1. gallium telluride (Ga2Te5) (space group I4/m), Cl_Ga, 1 in 8: HSE calculated largest spacing between adjacent energy levels near the Fermi level 0.598 eV, calculated HOMO-LUMO gap 0.000 eV; vs measured: Ga2Te5 (I4/m): smallest direct gap = 1.36 eV (film, optical absorption corrected for scattering)